First-principles data

Within hybrid DFT (HSE06), Fe4Ti2SiGe (P4/nmm, No. 129) (2 + 2 superlattice) is found to have a cell volume per atom of 11.4 Å3/atom.
BaAuSn (Pnma, No. 62) was studied in DFT (r2SCAN), where its cell volume per atom equals 28.8 Å3/atom.
PbFCl-type NdSF was studied in PET-OMat-S+D3(BJ) (machine-learned potential), where its cell volume per atom equals 17.7 Å3/atom. Measurements on it find a volume of 17.76 Å³/atom (diffraction).
Within PET-OMat-S (machine-learned potential), NbMoN (P4/nmm, No. 129) is found to have a stiffness matrix element C44 of 111.3 GPa, a max. Γ phonon freq. (computed cell) of 567.7 1/cm, a Voigt-Reuss-Hill Poisson ratio ν_VRH of 0.284, a longitudinal wave speed c_L in a polycrystal of 7.263 km/s, a polycrystalline shear wave velocity of 3.991 km/s and an elastic Debye temperature θ_D of 568.3 K.
Within HLE17, AlB2-type TiB2 is found to have a DOS within ~0.4 eV of E_F of 0.169 states/eV per atom.
Within DFT (PBEsol), Cu2CdGeSe2S2 (Fmm2, No. 42) (1 + 1 superlattice) is found to have a theoretical E_gap of 0.15 eV.
LaYRh2In4 (Amm2) (1 + 1 superlattice) was studied in vdW-DF-cx, where its theoretical E_gap equals 0.00 eV.
CsAgCdSe2 (I-4m2, No. 119) was studied in hybrid DFT (HSE06), where its hole conductivity effective mass (directional harmonic mean) equals 0.608 m0.